Computed values

We ran HSE06@PBE on sodium oxide (space group Fm-3m) and found that its calculated band gap is 3.48 eV.

We ran DFT (PBE) on ordered Hf0.25Zr0.25Ti0.5N (space group P4/mmm) and found that its density of states within about 0.2 eV of the Fermi level is 0.413 states/eV per atom.

We ran PET-MAD-S 1.6 (machine-learned potential) on D022 tantalum trialuminide (space group I4/mmm) and found that its volume is 15.6 Å³ per atom. Experiment gives it a volume of 15.75 Å³/atom (293 K, diffraction).

When zinc selenide (ε_biax = +2% in the (111) plane, all other strains zero) is calculated with DFT (PBEsol), the mean distance to the nearest neighbour is 2.459 Å, the shortest distance from Se to its first shell of neighbours is 2.459 Å and the longest distance from Se to its first shell of neighbours is 2.475 Å.